Computed values

Task: estimate the r²SCAN result for a CoAgCu$_{5}$(11$\bar{2}$0) slab (space group R3m, #160) (6.5 Å film).
Answer: DOS spin polarization near E$_{F}$ -19.70 % and maximum local spin moment 2.095 μ_B

Q: What does r²SCAN give for a Ni dopant on a Co site (Ni$_{\mathrm{Co}}$) in full-Heusler MnCo$_{2}$Sn (1 in 16) (remark: doubtful: the average over energy may be far from the value at the Fermi level itself, and can even change the other way)?
A: The DOS spin polarization near E$_{F}$ is 8.06 %.

Q: What does HSE06 give for the (100) surface of MnNi5 (space group Cmmm) (7.0 Å film) (remark: doubtful)?
A: The DOS spin polarization near E$_{F}$ is -9.11 %.

Q: What does r2SCAN+rVV10 give for a Co$_{3}$Cu(11$\bar{2}$0) slab (space group R$\bar{3}$m, #166) (3.7 Å film) (remark: doubtful)?
A: The DOS spin polarization near E$_{F}$ is -65.24 %.

Task: estimate the r²SCAN result for a N dopant on an O site (N$_{\mathrm{O}}$) (next to 2 Sc, 1 V and 1 Zn) in ScZnVO$_{4}$ (space group Imma, #74) (1 in 16).
Answer: DOS spin polarization near E$_{F}$ 99.87 %, net spin magnetization integrated over the cell 7 μ_B and maximum local spin moment 1.640 μ_B

Task: estimate the SCAN+rVV10 result for La$_{3}$Cu$_{2}$BiO$_{8}$ (space group P4mm, #99).
Answer: DOS spin polarization near E$_{F}$ -1.10 % and maximum local spin moment 0.041 μ_B

Q: What does r²SCAN give for a Fe dopant on a Ni site (Fe$_{\mathrm{Ni}}$) in Sr$_{2}$NiCuSb$_{2}$ (space group P$\bar{6}$m2, #187) (1 in 4)?
A: The DOS spin polarization near E$_{F}$ is 10.08 %, the net spin magnetization integrated over the cell is 2.666 μ_B and the maximum local spin moment is 3.059 μ_B.

Q: What does r²SCAN give for a neutral Ni-on-Ag antisite (site 1 of 2) in Ag3Ni3TeO8 (space group C2/m) (30-atom cell) (remark: doubtful: the average over energy may be far from the value at the Fermi level itself, and can even change the other way)?
A: The DOS spin polarization near E$_{F}$ is 49.07 %.

Q: What does HSE06 give for the (010) surface of Ni5Si (space group Cmmm) (10.2 Å film) (remark: doubtful)?
A: The DOS spin polarization near E$_{F}$ is -46.07 %.

Q: What does r²SCAN give for neutral H at an interstitial site (H$_{\mathrm{i}}$) in PuO$_{2}$ (space group Fm$\bar{3}$m, #225) (24-atom cell) (remark: doubtful)?
A: The DOS spin polarization near E$_{F}$ is 99.98 %.

Q: What does PBEsol give for a MoCr$_{3}$Rh$_{4}$(100) slab (space group I4/mmm, #139) (3.7 Å film) (remark: not the ground state; doubtful: the run may have ended in a false, metastable or unconverged electronic or spin state)?
A: The DOS spin polarization near E$_{F}$ is 36.32 %.

Task: estimate the r²SCAN result for a MnPt$_{4}$Ni$_{5}$(110) slab (space group P4/m, #83) (8.4 Å film) (remark: doubtful).
Answer: DOS spin polarization near E$_{F}$ -44.43 %

Q: What does EV93 give for a Cr dopant on a Mo site (Cr$_{\mathrm{Mo}}$) in VMo$_{2}$S$_{4}$ (space group P$\bar{1}$, #2) (1 in 8) (remark: doubtful)?
A: The DOS spin polarization near E$_{F}$ is -0.89 % and the net spin magnetization integrated over the cell is 0.344 μ_B.

Q: What does r²SCAN give for a Ti dopant on a vanadium site (Ti$_{\mathrm{V}}$) (15-fold site) in V$_{5}$Si$_{3}$ (space group P6$_{3}$/mcm, #193) (1 in 20) (remark: doubtful: the cells may be in different spin or electronic states, so their differences needn't come from the stated change)?
A: The DOS spin polarization near E$_{F}$ is -1.26 % and the maximum local spin moment is 0.978 μ_B.

Task: estimate the WC result for Ca$_{6}$VO$_{8}$ (space group I4/mmm, #139).
Answer: DOS spin polarization near E$_{F}$ 99.60 % and maximum local spin moment 0.949 μ_B

Task: estimate the r²SCAN result for a Fe dopant on a Nb site (Fe$_{\mathrm{Nb}}$) in Nb$_{4}$O$_{5}$ (space group P4$_{2}$/nmc, #137) (1 in 16).
Answer: DOS spin polarization near E$_{F}$ 1.23 %, net spin magnetization integrated over the cell 1.174 μ_B and maximum local spin moment 3.267 μ_B

Q: What does r2SCAN+rVV10 give for the (11-20) surface of Co2Pt2Ni3 (space group R-3m) (3.9 Å film) (remark: doubtful)?
A: The DOS spin polarization near E$_{F}$ is -53.02 %.

Q: What does r2SCAN+D3(BJ) give for VCl$_{2}$I (space group Amm2, #38)?
A: The DOS spin polarization near E$_{F}$ is 98.08 % and the maximum local spin moment is 1.874 μ_B.

Q: What does r²SCAN give for a CoPd$_{5}$(100) slab (space group Cmmm, #65) (7.6 Å film) (remark: doubtful)?
A: The DOS spin polarization near E$_{F}$ is -41.98 %.

Task: estimate the HISS result for a CeRh$_{2}$Ge$_{2}$(100) slab (space group I4/mmm, #139) (4.1 Å film) (remark: doubtful).
Answer: DOS spin polarization near E$_{F}$ -31.93 % and maximum local spin moment 1.003 μ_B

Task: estimate the PBEsol result for a EuIn$_{4}$(100) slab (space group C2/m, #12) (11.1 Å film).
Answer: DOS spin polarization near E$_{F}$ 30.18 % and maximum local spin moment 6.864 μ_B

Q: What does r2SCAN+rVV10 give for a neutral Cu vacancy in Ba3RuCu2O9 (space group P-3m1) (30-atom cell) (remark: doubtful: the cells may be in different spin or electronic states, so their differences needn't come from the stated change)?
A: The DOS spin polarization near E$_{F}$ is 54.35 % and the net spin magnetization integrated over the cell is 2.728 μ_B.

Q: What does GAM give for a (001) surface slab of NiPt (about 8 Å thick, with Ru for the outermost Ni)?
A: The DOS spin polarization near E$_{F}$ is -48.12 % and the maximum local spin moment is 2.036 μ_B.

Q: What does HSE06 give for a ZrNb$_{4}$Mn$_{5}$(110) slab (space group P4/mmm, #123) (4.3 Å film)?
A: The DOS spin polarization near E$_{F}$ is -10.97 % and the maximum local spin moment is 3.406 μ_B.

Task: estimate the r²SCAN result for an YCo$_{2}$P$_{2}$(100) slab (space group P4/nmm, #129) (3.9 Å film) (remark: doubtful).
Answer: DOS spin polarization near E$_{F}$ -4.80 %

Task: estimate the PBEsol result for Cu$_{3}$Nb$_{2}$O$_{8}$ (space group P$\bar{1}$, #2) (remark: not the ground state).
Answer: DOS spin polarization near E$_{F}$ -8.30 % and maximum local spin moment 0.541 μ_B
When Cu3Nb2O8 (P-1) is measured, the ordered moment is 0.89 μB (triclinic, polar helicoidal magnetic phase, powder, for Cu, 1.6 K).

Q: What does LDA give for a Pb dopant on a Ga site (Pb$_{\mathrm{Ga}}$) (next to 6 Ga and 6 V) in V$_{3}$MnGa$_{2}$C$_{2}$ (space group P3m1, #156) (25% Pb)?
A: The DOS spin polarization near E$_{F}$ is 7.67 %.

Task: estimate the r²SCAN result for Fe substituting for Ni in YbNi4Cd (space group F-43m) (1 in 16) (remark: 4f moments left out).
Answer: DOS spin polarization near E$_{F}$ -42.63 % and maximum local spin moment 3.002 μ_B

Task: estimate the PBEsol result for Ge substituting for As in EuAuAs (space group P63/mmc) (1 in 8).
Answer: DOS spin polarization near E$_{F}$ 96.57 %, net spin magnetization integrated over the cell 55.03 μ_B and maximum local spin moment 6.799 μ_B

Task: estimate the r²SCAN result for the (11-20) surface of CrIr (space group P-6m2) (4.0 Å film) (remark: doubtful).
Answer: DOS spin polarization near E$_{F}$ 73.47 %

Task: estimate the PBEsol result for an O dopant on a B site (O$_{\mathrm{B}}$) in Cr23C6-type Fe$_{23}$B$_{6}$ (1 in 6).
Answer: DOS spin polarization near E$_{F}$ -14.91 %, net spin magnetization integrated over the cell 50.05 μ_B and maximum local spin moment 2.554 μ_B

Q: What does r²SCAN give for a Fe dopant on a Mg site (Fe$_{\mathrm{Mg}}$) in Ca$_{3}$MgN (space group Pm$\bar{3}$m, #221) (1 in 8)?
A: The DOS spin polarization near E$_{F}$ is 2.35 %, the net spin magnetization integrated over the cell is 3.778 μ_B and the maximum local spin moment is 3.660 μ_B.